r2SCAN predicts that the (107) surface of Ag4Zn3 in I4/mmm has a work function of 4.61 eV. r2SCAN gives MgCd2S3 in Cmc21 a calculated least direct gap of 2.41 eV. r2SCAN+rVV10 gives cubic aluminum phosphide an energy of formation of -0.73 eV/atom. As measured, it has a formation enthalpy of -39.8 kcal/mol (298 K). r2SCAN gives ReRu₃ in P6₃/mmc, No. 194 a net moment of 0.00 μB/atom. r2SCAN predicts that a LiTiO₂(001) slab in I4₁/amd, No. 141 has a surface energy of 0.99 J/m2. r2SCAN+rVV10 gives InSiSe3 in P-31m a density of 5.05 g/cm³, an energy above competing phases of -52 meV/atom and a cohesive energy of 3.73 eV/atom. r2SCAN predicts that ZnGa₂SiAs₄ in I4̄, No. 82 has an energy of formation of -0.36 eV/atom. r2SCAN gives Ba₂(CN₂)F₂ in Cmce, No. 64 a density of 4.69 g/cm³, an energy above competing phases of 2 meV/atom and a cohesive energy of 5.62 eV/atom. r2SCAN gives TmZnSn₂ in P4/nmm, No. 129 an energy of formation of -0.44 eV/atom. rev-vdW-DF2 gives ZrNbTe₄ in C2/m, No. 12 a calculated band gap of 0.00 eV. strained cells' stresses (r2SCAN+rVV10) gives SnGe₄Te₄Se in R3m, No. 160 a longitudinal modulus, as AMSET was given it of 73 GPa. r2SCAN gives a Ca₃ZnO(001) slab in I4/mcm, No. 140 a surface energy of 0.63 J/m2. r2SCAN+U predicts that zircon-type ErCrO₄ has a volume of 12.8 Å³/atom. As measured, it has a volume of 12.84 Å³/atom (diffraction). r2SCAN predicts that Ga4GeSb2Se in I-42m has a volume of 26.4 Å³/atom. r2SCAN, with independent particles gives Mn3CoSi in P213 a film's extinction coefficient k at 365 nm of 2.88 and a film's refractive index n at 365 nm of 2.53. r2SCAN predicts that columbite-type magnesium metavanadate has a shear modulus of 67 GPa and a Young's modulus of 175 GPa. r2SCAN+rVV10 predicts that a 1T-silicon ditelluride(101̄1) slab in P3̄m1, No. 164 has a surface energy of 0.24 J/m2. r2SCAN+D4 predicts that GeCl in R3̄m, No. 166 has a static permittivity of 10.2. Meep, on r2SCAN gives La₃HgO in Imma, No. 74 a contrast of the mask's dense lines of 95.2 % and a mask's difference in best focus between two pitches of 11.9 nm. r2SCAN+DMFT at 600 K with a fixed double counting, paramagnetic, from the conductivity under 0.5 eV predicts that Co₅Ge in Cmmm, No. 65 has a plasma energy of the conductivity under 0.5 eV by DMFT of 5.01 eV. ensemble Monte Carlo (on r2SCAN's valleys corrected by HSE06) predicts that ZnAlSbTe in R3m, No. 160 has a drift velocity of electrons at 100 kV/cm of 0.65 10⁷ cm/s. r2SCAN gives Rb₂Sn₃O₇ in Pnma, No. 62 a bulk modulus of 94 GPa. HSE06 predicts that Ba₃Lu₄O₉ in R3, No. 146 has a calculated band gap of 4.99 eV. When it is measured, the band gap is 5.64 eV (powder, diffuse reflectance). the Boltzmann equation for a metal (on r2SCAN's electron-phonon coupling, with PBEsol's spin-orbit correction) gives HfTa₅Nb₆ in Immm, No. 71 a mean free path of electrons at 300 K in r2SCAN, with any correction for spin-orbit coupling of 1.6 nm, a phonon-limited resistivity at 300 K in r2SCAN, with any correction for spin-orbit coupling of 40.13 μΩ cm, a resistivity at 300 K of a square wire 8 nm wide in r2SCAN, with any correction for spin-orbit coupling of 37.3 μΩ cm, a Drude lifetime of the electrons at 300 K in r2SCAN, with any correction for spin-orbit coupling of 3.2 fs, a ratio of the highest to the lowest resistivity by direction of 1.61 and a phonon-limited resistivity at 300 K along the best direction of 32.54 μΩ cm.